Simulation summary

At the DFT-PBEsol level, magnesium substituting for aluminum (Mg_Al) (4-fold site) in Al₂NP (P3m1) (under +1% of biaxial strain in the (0001) plane (on the ordered crystal's own axes), 1 in 18) shows a lattice constant a of 3.490 Å, a lattice constant c of 5.809 Å, a mean distance from the doped site to its nearest neighbour of 2.013 Å and a change in volume per atom of 1.183 %.
According to DFT-PBEsol, NiCoB (Fmmm) has a lattice constant a of 4.152 Å, a lattice constant b of 6.935 Å, a lattice constant c of 6.987 Å, a density of 8.481 g/cm³, a mean distance to the nearest neighbour of 2.097 Å and a shortest distance between two atoms of 2.076 Å.
At the DFT-PBE level, arsenic substituting for phosphorus (As_P) in beta-Li₃PO₄ (1 in 4) shows a lattice constant a of 6.196 Å, a lattice constant b of 5.318 Å, a lattice constant c of 4.931 Å, a mean distance from the doped site to its 4 nearest neighbours of 1.722 Å and a change in volume per atom of 2.282 %.
At the DFT (LDA) level, Ba₂PCl (R3̄m) shows a lattice constant a of 4.556 Å, a lattice constant c of 21.88 Å, a density of 4.320 g/cm³, a mean distance to the nearest neighbour of 3.161 Å and a shortest distance between two atoms of 3.120 Å. In experiments on it, a = 4.63, c = 22.71 Å (anti-α-NaFeO2 type) and the density is 4.01 g/cm³ (anti-α-NaFeO2 type).
According to DFT-PBEsol, a (0001) film of TaCo3 (about 10 Å thick) has a lattice constant a of 5.089 Å, a mean distance to the nearest neighbour of 2.483 Å and a height between the outermost atoms of 8.240 Å.
At the DFT-PBE level, a 2D slab of Sb₂Te₃ shows a lattice constant a of 4.312 Å and a height between the outermost atoms of 7.410 Å.
According to DFT-PBE, InGaP2 (Cm) has a lattice constant a of 13.41 Å, a lattice constant b of 4.045 Å, a lattice constant c of 7.039 Å, a density of 4.351 g/cm³, a mean distance to the nearest neighbour of 2.434 Å and a β of the conventional cell of 99.84 °.
At the DFT-PBE level, Ga substituting for Ge (site 1 of 2) in Ge2SiN4 (Cc) (1 in 8) shows a lattice constant a of 6.833 Å, a lattice constant b of 9.528 Å, a lattice constant c of 5.840 Å, a mean distance from the doped site to its 4 nearest neighbours of 1.931 Å and a change in volume per atom of 0.795 %.
At the DFT (r2SCAN) level, In₃YN₄ (Pm3̄m) shows a lattice constant a of 4.732 Å.
At the DFT-PBE level, IrCoGeSi (P21) shows a lattice constant a of 4.638 Å, a lattice constant b of 4.780 Å, a lattice constant c of 4.794 Å, a density of 11.00 g/cm³, a mean distance to the nearest neighbour of 2.345 Å and a β of the conventional cell of 91.28 °.
According to DFT-PBEsol, Nb6BiSb (Pm-3) has a lattice constant a of 5.267 Å.
At the DFT-PBEsol level, Al₂NiO₄ (Fd3̄m) shows a lattice constant a of 8.070 Å. As measured, it has a = 8.051 Å (spinel, in two-phase Ni/Al oxide calcined at 1173 K, powder XRD).
According to DFT-PBE, CrSr₃N₃ (P6₃/m) has a lattice constant a of 7.827 Å, a lattice constant c of 5.252 Å, a density of 4.253 g/cm³, a mean distance to the nearest neighbour of 2.136 Å and a shortest distance between two atoms of 1.727 Å. Measurements on it find a = 7.724, c = 5.249 Å (single crystal, single-crystal X-ray diffraction).
At the DFT-PBEsol level, NiCoGeSi (Pmn2₁) shows a lattice constant a of 3.226 Å, a lattice constant b of 5.258 Å, a lattice constant c of 5.797 Å, a density of 7.374 g/cm³, a mean distance to the nearest neighbour of 2.285 Å and a shortest distance between two atoms of 2.244 Å.
At the PBE+D3(BJ) level, ZrTe₂ (P3̄m1) (under -0.75% of biaxial strain in the (0001) plane) shows a lattice constant a of 3.846 Å and a lattice constant c of 6.566 Å. Experimentally, unstrained ZrTe2 (P-3m1) has a = 3.946, c = 6.624 Å (single crystal, single-crystal X-ray diffraction).
At the DFT-PBEsol level, molybdenum substituting for niobium (Mo_Nb) in Ga₃Nb (I4/mmm) (6.25% Mo) shows a lattice constant a of 3.771 Å, a lattice constant c of 8.663 Å, a mean distance from the doped site to its 12 nearest neighbours of 2.795 Å and a change in volume per atom of -0.279 %.
According to DFT-PBEsol, AlSc₃YN₅ (Cm) has a lattice constant a of 5.495 Å, a lattice constant b of 3.173 Å, a lattice constant c of 13.00 Å, a density of 4.747 g/cm³, a mean distance to the nearest neighbour of 2.219 Å and a mean distance from Al to its 6 nearest neighbours of 2.144 Å.
At the DFT (r2SCAN) level, Bi₂Pt₂ScLu (R3m) shows a lattice constant a of 4.635 Å and a lattice constant c of 22.72 Å.
At the DFT-PBEsol level, Al₆Cu (C2/m) shows a lattice constant a of 11.98 Å, a lattice constant b of 2.776 Å and a lattice constant c of 6.921 Å.
At the DFT (LDA) level, ordered AgIn₀.₅Ga₀.₅Te₂ (I4̄) shows a lattice constant a of 6.321 Å and a lattice constant c of 12.21 Å.
At the PBE+D3(BJ) level, GaAuS₂ (R3m) shows a lattice constant a of 4.048 Å, a lattice constant c of 18.77 Å, a density of 6.185 g/cm³, a mean distance to the nearest neighbour of 2.351 Å and a mean spacing of the layers of 6.257 Å.
According to DFT-PBE, ZrAl3 (C2/m) has a lattice constant a of 5.675 Å, a lattice constant b of 5.676 Å and a lattice constant c of 9.129 Å.
At the r²SCAN+D3(BJ) level, tellurium substituting for iodine (Te_I) in demicheleite-(I) (BiSI) (1 in 8) shows a lattice constant a of 8.600 Å, a lattice constant b of 4.186 Å, a lattice constant c of 10.30 Å, a mean distance from the doped site to its 2 nearest neighbours of 3.118 Å and a change in volume per atom of -0.703 %.
At the DFT-PBEsol level, a (101) slab of InRbTe₂ (about 8 Å thick) shows a lattice constant a of 8.751 Å, a lattice constant b of 11.42 Å, a mean distance to the nearest neighbour of 2.951 Å and a height between the outermost atoms of 6.756 Å.
At the DFT-PBEsol level, arsenic substituting for silicon (As_Si) (next to 4 Pd, 2 Pt and 2 Si) in PdPtSi₂ (Pmc2₁) (under +2.4% of biaxial strain in the (010) plane (on the ordered crystal's own axes), 12.5% As) shows a lattice constant a of 3.616 Å, a lattice constant b of 5.929 Å, a lattice constant c of 5.680 Å, a mean distance from the doped site to its 8 nearest neighbours of 2.683 Å and a change in volume per atom of 1.097 %.
According to DFT-PBE, Mg3Zn5O8 (Pm) has a lattice constant a of 7.737 Å, a lattice constant b of 3.299 Å and a lattice constant c of 7.738 Å.
At the DFT-PBEsol level, titanium substituting for niobium (Ti_Nb) in ordered HfTa₁.₅Nb₀.₅N₃ (P6̄m2) (1 in 4) shows a lattice constant a of 2.993 Å, a lattice constant c of 16.53 Å, a mean distance from the doped site to its 6 nearest neighbours of 2.170 Å and a change in volume per atom of -0.400 %.
At the DFT-PBEsol level, ZnCuO₂ (P3m1) shows a lattice constant a of 3.183 Å and a lattice constant c of 5.254 Å.
At the DFT-PBEsol level, ordered PbSe₀.₅Te₀.₅ (R3̄m) shows a lattice constant a of 4.435 Å, a lattice constant c of 21.69 Å, a density of 8.373 g/cm³, a mean distance to the nearest neighbour of 3.101 Å and a mean distance from Se to its 6 nearest neighbours of 3.066 Å.
According to DFT-PBEsol, zinc substituting for indium (Zn_In) in Ga₂Al₃InN₆ (Cm) (1 in 4) has a lattice constant a of 16.65 Å, a lattice constant b of 3.163 Å, a lattice constant c of 5.185 Å, a mean distance from the doped site to its 4 nearest neighbours of 2.009 Å and a change in volume per atom of -1.259 %.
According to DFT-PBEsol, hydrogen substituting for oxygen (H_O) (3-fold site) in M'-TaYO₄ (1 in 16) has a lattice constant a of 5.108 Å, a lattice constant b of 5.418 Å, a lattice constant c of 5.281 Å, a mean distance from the doped site to its nearest neighbour of 1.891 Å and a change in volume per atom of -0.326 %.
According to DFT-PBE, bismuth substituting for silicon (Bi_Si) in Co₄YSi (P6̄m2) (25% Bi) has a lattice constant a of 5.120 Å, a lattice constant c of 3.796 Å, a mean distance from the doped site to its 6 nearest neighbours of 2.582 Å and a change in volume per atom of 4.637 %.